a (110)-oriented ordered Hf$_{0.5}$Ti$_{0.5}$Si$_2$ surface [F222, orthorhombic] (t$_{film}$ = 8.5 Å) was studied in LDA, where its work function equals 4.34 eV.

a (11$\bar{2}$0)-oriented PbInTe$_2$ surface [R$\bar{3}$m, rhombohedral] (t$_{film}$ = 6.8 Å) was studied in PBE, where its work function equals 4.56 eV.

a (010)-oriented ordered In$_{0.6}$Ga$_{0.4}$As surface [Cm, monoclinic] (t$_{film}$ = 6.4 Å) was studied in PET-OMAD-S (machine-learned potential), where its surface energy equals 0.57 J/m².

A neutral P antisite on the As site (PAs) in TaAsP [C2/m, monoclinic] (36-atom simulation cell) was studied in r2SCAN, where its density of states within about 0.4 eV of the Fermi level equals 0.114 states/eV per atom.

Within PBE, a neutral C vacancy defect (VC) (site 1 of 6) in ordered Sn$_{0.5}$Si$_{0.5}$C [P3m1, trigonal] (36-site supercell, all Δμ = 0 relative to the elemental phases) (remark: doubtful: it includes the strain energy of another functional's geometry) is found to have a defect formation energy of 1.00 eV.

Within LDA, HfZrTiN3 [C2] is found to have a density of states within about 0.4 eV of the Fermi level of 0.395 states/eV per atom.

Within BLYP, a substitutional W impurity at the Zr site (WZr) in B2 RuZr (1-in-16 replacement) is found to have a density of states within about 0.4 eV of the Fermi level of 0.509 states/eV per atom.

A neutral Ge vacancy in GeSi2N4 [P21/m] (28-atom cell) was studied in PBEsol, where its mean outward shift of the defect site's first shell of neighbours equals 0.054 Å and its largest shift of a host atom equals 0.161 Å.

Within LDA, a 2D slab of CdI2-type HfS$_2$ (4 monolayers) is found to have an ionization potential of 6.34 eV.

rhombohedral GeBiSbTe4 [R3m] was studied in rev-vdW-DF2, where its mean electron mass equals 0.09 electron masses.

Within LDA, the (100) surface of Mo3B2 [P4/mbm] (6.0 Å film) is found to have a density of states within about 0.2 eV of the Fermi level of 0.518 states/eV per atom.

Within PBE, a (010)-oriented Pd$_2$Ag$_3$LiH$_4$ surface [Amm2, orthorhombic] (t$_{film}$ = 4.6 Å) is found to have a distance between the film's outermost nuclei of 2.979 Å and a shortest distance between two atoms of 1.697 Å.

Within HSE06, paraguanajuatite (Bi$_2$Se$_3$) is found to have a calculated band gap of 0.59 eV. When it is measured, the band gap is 0.3 eV (rhombohedral, single crystal).

A 2D slab of Sb$_2$Se$_2$Te [R$\bar{3}$m, rhombohedral] (1-layer) was studied in LDA, where its calculated smallest direct gap equals 1.042 eV.

ordered Zr$_{0.5}$Ti$_{0.5}$O$_2$ [Pc, monoclinic] was studied in GLLB-SC, where its calculated band gap equals 5.13 eV. In the lab, Zr0.5Ti0.5O2 (alloy, Pbcn) shows a band gap of 3.65 eV (diffuse reflectance at room temperature).

Sr substituting for Ba (site 2 of 2) in Ba3Hf2SnO9 [P4/mmm] (1 in 6) was studied in PW91 (remark: doubtful: it includes the strain energy of another functional's geometry), where its substitution energy equals 0.14 eV.